compound  symmetry  case  method  remark  volume [Å³/atom]  experimental value
KNa2SbSe3S  Cm  -  DFT-r2SCAN  -  28  -
ZnRh2Ba2  R-3m, No. 166  biaxially strained by -0.8% in the (0001) plane  DFT-r2SCAN  -  33  -
brownmillerite-type In2Sr2O5  -  biaxially strained by +1.2% in the (100) plane  MACE-MPA-0 (machine-learned potential)  -  16  unstrained In2Sr2O5 (Ima2): volume 15.46 Å³/atom (diffraction)
wolframite-type MoNiO4  -  under uniaxial strain of -1.2% in the [100] direction  DFT-PBEsol  not the ground state  10  -
Cr4NbHf  F-43m, No. 216  -  MACE-MPA-0 (machine-learned potential)  -  15  -
NiPtIrTi  Pmmm, No. 47  -  optB88-vdW  -  14  -
ordered Mg0.2Cd0.8O  I4/m, No. 87  biaxially strained by +1% in the (100) plane  DFT-PBEsol  -  12  -
Ba2CN2O  R-3m, No. 166  -  DFT-r2SCAN  -  20  -
Ba2CrVSO5  I4mm  -  OFR2  not the ground state  14  -
ordered ZnS0.25Se0.5Te0.25  I-42m, No. 121  under uniaxial strain of -1% in the [001] direction  PET-OMAD-S (machine-learned potential)  -  23  -
B1 MgO  -  under uniaxial strain of +1.6% in the [110] direction  PET-OMAD-S (machine-learned potential)  -  9  unstrained MgO (Fm-3m): volume 9.31 Å³/atom (296 K, diffraction)
GaAuMg2Se4  I-42m, No. 121  at 4 GPa  DFT-HSE06  -  24  -